When a silicon dopant on an arsenic site (SiAs) (4-fold site) in As2CuY (space group P4/nmm) (on 1 of 16 sublattice sites) is calculated with PET-MAD-S 1.6 (machine-learned potential), the energy of substitution is 1.17 eV.
We ran PET-MAD-S 1.6 (machine-learned potential) on Al2AuCu (space group P21/m) and found that its heat of formation is -0.22 eV per atom.
We ran r2SCAN on a sheet of Ga6Te3SeS2 (remark: doubtful) and found that its E_vac − E_CBM is 3.70 eV.
We ran PBE on C49 Si2Ti and found that its electronic density of states near the Fermi level (within about 0.2 eV) is 0.263 states/eV per atom.
When a selenium dopant on a sulfur site (SeS) (site 2 of 3) in SSb2Te2 (space group P3m1) (on 1 of 9 sublattice sites) is calculated with PET-OMAD-S+D3(BJ) (machine-learned potential), the energy of substitution is 0.11 eV.
When GaAlO3 (space group Cm) is calculated with GW (G0W0 from PBE), the calculated E_gap is 5.21 eV. In experiments on GaAlO3 (alloy, R-3c), the band gap is 6.45 eV (film, XPS energy-loss onset).
When a neutral palladium antisite on the lead site (PdPb) (6-fold site) in Pb2Pd3S2 (space group R-3m) (28-atom cell, chemical potentials of the pure elements) is calculated with MACE-MPA-0 (machine-learned potential), the formation energy E_f is 1.53 eV.
When In2Al5PAs6 (space group P1) is calculated with HSE06@PBE, the calculated widest DOS gap near the Fermi level EF is 1.714 eV and the calculated HOMO-LUMO energy gap ΔEHL is 1.714 eV.
When a neutral germanium monovacancy (VGe) in GeN4Si2 (space group P21/m) (28-atom cell, chemical potentials of the pure elements) is calculated with PBE, the formation energy E_f is 8.76 eV.
We ran PBEsol on a Ni3Sb4(001) slab (space group C2/m) (10.4 Å thick layer) and found that its mean distance to the closest neighbouring atom is 2.537 Å, its height difference between the highest and lowest nuclei in the film is 8.449 Å and its min. internuclear distance is 2.465 Å.
When Hf4CP4 (space group I4/mmm) is calculated with PBEsol (remark: without LO-TO splitting), the ω_max(Γ) is 445 1/cm.
We ran vdW-DF-cx on a neutral native arsenic interstitial (As_i) in AlAsInP (space group R3m) (biaxial ε∥ = -1.5%, (0001) plane in the ordered lattice's basis, cell size 28 atoms, μi at pure-element values) (remark: doubtful: it includes the strain energy of another functional's geometry) and found that its formation energy E_f is 2.94 eV.